DFT results

| compound | space group | system | lab value | theory | remark | result |
|---|---|---|---|---|---|---|
| orthorhombic Cu$_{6}$AlSn | Pmm2 | - | - | PW91 | - | electronic density of states near the Fermi level (within about 0.2 eV) 0.277 states/eV per atom |
| thortveitite-type Mg2As2O7 | C2/m | - | - | DFT (PBEsol) | - | As-site bond length averaged over the 4 nearest neighbours 1.709 angstrom |
| β′-AuZn | - | - | volume = 15.58 Å³/atom (diffraction) | DFT (PBEsol) | - | cell volume per atom 15 A^3/atom |
| LiNbO3-type TiFeO$_{3}$ | - | - | TiFeO3 (R-3): volume = 10.53 Å³/atom (diffraction) | PET-OMat-S (machine-learned potential) | - | cell volume per atom 11 A^3/atom |
| cubic lead(II) zirconate | - | - | C11 = 180 GPa (cubic perovskite, single crystal, paraelectric phase, just above Tc, slightly clamped, Brillouin light scattering), C44 = 62.6 GPa (cubic perovskite, single crystal, paraelectric phase, close to the antiferroelectric transition temperature, Brillouin light scattering) | DFT (PBE) | - | Hill-averaged shear modulus G$_{H}$ 78.79 GPa; Young's modulus (Voigt–Reuss–Hill average) 202.5 GPa; elastic tensor component C$_{11}$ 295.4 GPa; elastic tensor component C$_{12}$ 87.78 GPa; elastic tensor component C$_{44}$ 65.45 GPa |
| CdZnTe2 | R3m | +2% biaxial strain in the (0001) plane | - | PET-OMat-S (machine-learned potential) | without LO-TO splitting | highest optical phonon frequency at Γ 161 1/cm |
| rhombohedral KBiTe$_{2}$ | R-3m | - | - | DFT (PBE) | - | frequency of the lowest Γ-point optical mode (negative values denote imaginary frequencies) 62.31 1/cm |
| hexagonal ScGaO$_{3}$ | P6$_{3}$/mmc | -2% strain applied along the [0001] axis | - | AM05 | - | calculated direct gap E$_{g}$,dir 3.133 eV |
| rhombohedral GeGa$_{2}$Te$_{4}$ | R3m | ε$_{biax}$ = +1.6% in the (0001) plane | - | rev-vdW-DF2 | - | cell volume per atom 27 A^3/atom |
| BaBrI | F-43m | at 4 GPa | - | PET-OMAD-S (machine-learned potential) | - | cell volume per atom 37 A^3/atom |
| BiLaO3 | Pmm2 | - | - | WC | - | effective mass of electrons 0.38 m0 |
| orthorhombic W$_{2}$MoO$_{9}$ | Cmmm | - | - | MACE-MPA-0 (machine-learned potential) | - | frequency of the lowest Γ-point optical mode (negative values denote imaginary frequencies) -234.5 1/cm |
| rhombohedral ordered Ga$_{0.5}$Al$_{0.5}$P | R3m | - | - | DFT (PBEsol) | - | frequency of the lowest Γ-point optical mode (negative values denote imaginary frequencies) 89.52 1/cm |
| Pb2SSe | Pmmn | - | PbS0.5Se0.5 (alloy, Fm-3m): band gap = 0.33 eV (300 K) | B3PW91 | - | calculated direct gap E$_{g}$,dir 1.426 eV |
| tetragonal magnesium difluoride | - | ε$_{biax}$ = -0.5% in the (001) plane | unstrained MgF2 (P42/mnm): volume = 10.87 Å³/atom (diffraction) | DFT (PBEsol) | - | cell volume per atom 11 A^3/atom |
| monoclinic hafnium(IV) oxide | - | 7.5 GPa | - | GLLB-SC | - | effective mass of electrons 1.37 m0 |